DFT results

Formula & Symmetry & System & Method & Remark & Theoretical band gap [eV] & experimental value \\
\hline
RbLaIn$_{2}$Cl$_{6}$ & R3 & - & DD-r²SCANH & - & 5.4 & - \\
Sc2GaN3 & I4/mmm & -1% biaxial strain in the (001) plane & HLE16 & - & 0.8 & - \\
V3CuN & Pm-3m & on the lattice of Co3CuN & DFT-HSE06 & - & 0.0 & - \\
BaAgBiSeS$_{2}$ & Pm & - & DFT-PBEsol & - & 1.2 & - \\
InGa$_{3}$As$_{2}$Bi$_{2}$ & Amm2 & - & r²SCAN+D4 & - & 0.0 & - \\
NaBO$_{2}$ & I$\bar{4}$2d & - & DFT-HSE06 & - & 8.2 & - \\
Ir$_{3}$Pd$_{3}$Ge$_{2}$Si & Amm2 & - & WC & - & 0.0 & - \\
CuSi & Immm & - & HSEsol & - & 0.0 & - \\
LaPo & Fm$\bar{3}$m & - & DFT-HSE06 & - & 0.0 & - \\
Zn$_{2}$GeSiAs$_{4}$ & I$\bar{4}$2m & - & DFT-HSE06 & - & 0.4 & - \\
TiTeHI & R3m & - & HSE06+D3 & - & 1.5 & - \\
ZrTa$_{2}$W$_{3}$ & P4/mmm & - & HSE03 & - & 0.0 & - \\
α-PbO$_{2}$ & - & sheared by +1.2% between the [001] and [100] axes & mBJ & doubtful: so small a gap may close between the k-points & 0.1 & unstrained PbO2 (β, P42/mnm): optical gap 1.7 eV \\
Co$_{3}$NiSi$_{8}$ & Pm$\bar{3}$m & ε$_{biax}$ = +4.5% in the (110) plane & DFT-r2SCAN & - & 0.0 & - \\
PbGe3Te8 & P422 & - & optB86b-vdW & - & 0.0 & - \\
K2RbIrH6 & Fm-3m & - & DFT-HSE06 & - & 4.7 & - \\
Y$_{4}$Ga$_{2}$O & I4/mmm & - & DFT-HSE06 & - & 0.0 & - \\
CaZrN$_{2}$ & P4/nmm & - & DFT-HSE06 & - & 2.6 & - \\
V$_{6}$AlGe & Amm2 & - & HISS & - & 0.0 & - \\
Al6PAs2Sb3 & P3m1 & - & revTPSS & - & 0.5 & - \\
ScAu$_{2}$Si$_{2}$ & I4/mmm & - & DFT-HSE06 & - & 0.0 & - \\
Mg4SSe3 & Pm-3m & -1% uniaxial strain along [001] & DD-r²SCANH & - & 3.4 & - \\
Al$_{5}$P$_{4}$As & Imm2 & - & DFT (LDA) & - & 1.3 & - \\
Cs$_{2}$PbSb$_{2}$ & Ibam & - & vdW-DF-C09 & - & 0.2 & - \\
CdZnSnO$_{4}$ & Imma & - & DFT-HSE06 & - & 2.2 & - \\
TeO3 & R-3c & -3% biaxial strain in the (11-20) plane & DFT-PBEsol & - & 1.6 & unstrained TeO3 (VF3-type rhombohedral (phase I, beta-TeO3), R-3c): band gap 3.25 eV (powder) \\
MgSbO$_{2}$F & P2$_{1}$/m & [001] axis strained uniaxially by +2% & r²SCANh & - & 4.4 & - \\
CsAcSe2 & P63/mmc & +0.8% biaxial strain in the (11-20) plane & PBE0 & - & 4.0 & - \\
Sr$_{2}$MgTeO$_{6}$ & C2/m & in the Sr$_{2}$PdTeO$_{6}$ lattice & DFT-r2SCAN & - & 2.7 & - \\
GaAlNP & Pmc2$_{1}$ & pressure: 6 GPa & DFT-HSE06 & - & 1.2 & - \\
Cd$_{4}$SnGeO$_{8}$ & C2/m & ε$_{biax}$ = +1% in the (010) plane & optB86b-vdW & - & 0.3 & - \\
BaSe2 & I4/mcm & - & PBEsol0 & - & 2.3 & - \\